Fe5NiRh2 [I4/mmm]; r2SCAN; interband ε2 (3 eV) 20; interband ε2 (5 eV) 6.3
C14H10N4O6Zn [P-1]; HSE06; calculated least direct gap 4.07 eV; calculated band gap with spin-orbit coupling 4.04 eV
monoclinic InZnAg4 [No. 12]; r2SCAN; reflectance (450 nm) 66 %; reflectance (550 nm) 65 %; reflectance (633 nm) 78 %; reflectance (650 nm) 80 %
triclinic C10H12ClNO3S [No. 2]; r2SCAN+rVV10; formation energy -0.3 eV per atom
monoclinic RhAs2 (rhodium diarsenide) [No. 14]; r2SCAN; nearest neighbours (Rh–As) 2.42 Å; nearest neighbours (As–As) 2.46 Å
orthorhombic Sn2In9Sr3 [No. 71]; r2SCAN; unscreened plasma energy of free electrons 3.94 eV; least unscreened plasma energy over polarisations 3.76 eV; lowest plasmon 11.14 eV; plasmonic quality −ε1/ε2 at 633 nm 0.26; sunlight absorbed by an opaque piece 31 %; daylight through a 10 nm film 17 %
monoclinic SnMgTl2Cl6 [No. 14]; r2SCAN+rVV10; mean Bader charge (Tl) 0.77 e; mean Bader charge (Mg) 1.74 e; mean Bader charge (Sn) 1.37 e; mean Bader charge (Cl) -0.77 e
trigonal WY2Ba3O9 [No. 164]; r2SCAN; distance to the next valence band 0.03 eV
triclinic C28H28Cl6Fe2N4O2S2 [No. 2]; r2SCAN+rVV10; electron effective mass 12.00 electron masses
hexagonal Hg2Er [No. 191]; r2SCAN; interband ε2 (0.5 eV) 18; interband ε2 (0.75 eV) 17; interband ε2 (1 eV) 18; interband ε2 (1.25 eV) 24; interband ε2 (1.5 eV) 23; interband ε2 (2 eV) 17
orthorhombic RhZr6S2 [No. 58]; r2SCAN; states at the Fermi level per eV per atom of its element (Zr 4d) 0.86; states at the Fermi level per eV per atom of its element (Rh 4d) 0.36; states at the Fermi level per eV per atom of its element (S 3p) 0.069
hexagonal YSeF (yttrium fluoroselenide) [No. 194]; r2SCAN; electron effective mass 0.64 electron masses
D019 Co3W [No. 194]; r2SCAN; electrons per atom (filled shells, W 5d) 5.1; band centre from the Fermi level (filled shells, W 5d) -3.44 eV; electrons per atom (filled shells, Co 3d) 7.8; band centre from the Fermi level (filled shells, Co 3d) -2.31 eV
MgZrRuRh [P4mm]; r2SCAN; volume 16 Å³ per atom
monoclinic Np2Cs2O7 [No. 12]; r2SCAN; electron density of states mass 7.1 m_e; effective density of conduction states at 300 K 4.7e+20 per cm³; distance to the next conduction band of its spin 0.13 eV; hole mass 21 m_e; hole density of states mass 19 m_e; effective density of valence states at 300 K 2.1e+21 per cm³
monoclinic Er2CeNa3S6 [No. 12]; r2SCAN; volume 23 Å³ per atom
K3LiCd2F9 [P-3m1]; r2SCAN; site moments (Cd) 0.12 μB
hexagonal Hf2YB6 [No. 191]; r2SCAN; plasma frequency 5.33 eV; rms Fermi velocity 8.72 ×10⁵ m/s; resistivity times mean free path 15.2 ×10⁻¹⁶ Ω m²; lowest plasma frequency 5.08 eV; highest plasma frequency 5.46 eV; resistivity times mean free path along best axis 14.2 ×10⁻¹⁶ Ω m²
monoclinic Ba2CoB2O6 [No. 12]; r2SCAN+U; magnetic moment 0.0 μB per atom
hexagonal AlSe (aluminum monoselenide) [No. 186]; r2SCAN+rVV10 shifted to the HSE06 gap; calculated onset above band gap 1.16 eV; onset of direct absorption at 10 per μm 3.37 eV; direct absorption at 589 nm 0.00 per μm; efficiency of an ideal solar cell 0.5 μm thick by direct absorption 2.6 %
tetragonal BiYb2K2As [No. 99]; r2SCAN+rVV10; calculated least direct gap 0.11 eV; calculated band gap with spin-orbit coupling 0.00 eV
rhombohedral CrV12 [No. 166]; r2SCAN; bulk modulus 158 GPa
rhombohedral Zn7Pd2Zr3 [No. 166]; r2SCAN; volume 16 Å³ per atom
triclinic PbThP2O8 [No. 2]; r2SCAN shifted to the HSE06 gap; refractive index at 589 nm (at 36° from c) 1.87; refractive index at 589 nm (at 38° from b) 1.88; refractive index at 589 nm (at 6° from a) 1.91
Cs4BiSbCl12 [I41/amd]; r2SCAN+rVV10; bulk modulus 15 GPa
hexagonal V2GeN [No. 194]; r2SCAN + SOC; orbital moments (spins along c, V) -0.011 μB; orbital moments (spins along a, V) -0.010 μB
monoclinic Ba3Sb2Se7 [No. 15]; r2SCAN+rVV10; gap slope with pressure -68.0 meV/GPa; calculated gap slope with log volume 1.67 eV; calculated least direct gap slope with log volume 1.42 eV; hydrostatic bulk modulus 24.6 GPa
trigonal Cs2PaCl6 (cesium hexachloroprotactinate(IV)) [No. 164]; r2SCAN+rVV10 shifted to the HSE06 gap; refractive index at 589 nm (across c) 1.72; refractive index at 589 nm (along c) 1.70
monoclinic MgMn2O4 (magnesium manganite) [No. 9]; r2SCAN+U shifted to the HSE06 gap; calculated onset above band gap 0.23 eV; onset of direct absorption at 10 per μm 3.12 eV; direct absorption at 589 nm 0.00 per μm; efficiency of an ideal solar cell 0.5 μm thick by direct absorption 12.2 %
tetragonal Ga4Zn3AuBa2 [No. 115]; r2SCAN; bulk modulus 55 GPa
MgMoO4 [I41/amd]; r2SCAN; volume 13 Å³ per atom; vs experiment: MgMoO4 (C2/m): volume 13.23 Å³/atom (293 K, diffraction)
monoclinic Ga2AuPd [No. 12]; r2SCAN; states at the Fermi level 0.37 per eV per atom